Calculations on Sn2S2SeTe [P3m1] (under biaxial strain of +0.75% in the (0001) plane) with PBE+D3(BJ) yield a lattice constant a of 3.821 Å, a unit-cell parameter c of 12.10 Å, a D_calc of 5.517 g cm⁻³, a nearest-neighbor distance averaged over all atoms of 2.712 Å, a shortest Te–X distance (X in the first shell) of 2.926 Å and a longest Te bond length in the first coordination shell of 2.926 Å.

Calculations on Ti3AlN [Pm-3m] (+0.75% biaxial strain in the (001) plane) with GGA-PBEsol yield a D_calc of 4.452 g cm⁻³, a nearest-neighbor distance averaged over all atoms of 2.213 Å, a shortest N–X distance (X in the first shell) of 2.026 Å, a longest N bond length in the first coordination shell of 2.061 Å and a lattice strain Δd/d_0 of the (001) planes of -0.976 %.

Calculations on ordered Zr0.5Ti0.5Se2 [P-4m2] (pressure: 3 GPa) with PET-OMAD-S (machine-learned potential) yield a mean atomic volume of 21.2 Å³ per atom. In experiments on Zr0.5Ti0.5Se2 (P2/m) at ambient pressure, the volume is 23.13 Å³/atom (diffraction).

Calculations on ordered SnS0.5Se0.5 [Pmc2_1] with rVV10 yield a bulk modulus K of 31 GPa.

Calculations on VCrSe2 [C2/m] (+2.4% uniaxial strain along [010]) with PET-OMat-S (machine-learned potential) yield a mean atomic volume of 18.1 Å³ per atom.

Calculations on the Tb-Cr-Cd compound TbCr9Cd2 [P4/mbm] with GGA-PBE yield a lattice constant a of 8.362 Å and a unit-cell parameter c of 5.149 Å.

With GGA-PBE, we obtain for ordered Sn0.5Ge0.5Te2 [Cmc2_1] (remark: doubtful: it includes the strain energy of another functional's geometry) a formation enthalpy of -0.05 eV per atom.

With GGA-PBE, we obtain for Li6SbBi [R-3m] an effective mass of electrons of 0.34 mₑ.

Calculations on In3GaTe2Se2 [C2] with LAK yield a mean atomic volume of 34.5 Å³ per atom.

Calculations on the Ir-Al compound IrAl5 [R-3c] (under biaxial strain of +0.8% in the (0001) plane) with GGA-PBEsol yield a mean atomic volume of 15.0 Å³ per atom.

With GGA-PBEsol, we obtain for ordered Nb0.5Ta0.5N [P-6m2] (under biaxial strain of -1% in the (0001) plane) a density of electronic states g(E) within roughly 0.4 eV on either side of the Fermi level of 0.183 states/eV per atom.

Calculations on Y2MnSe4 (yttrium manganese selenide) [Fd-3m] (at the lattice parameters of Y2ZnSe4) with GGA-PBE yield a largest on-site spin moment of 4.271 Bohr magnetons.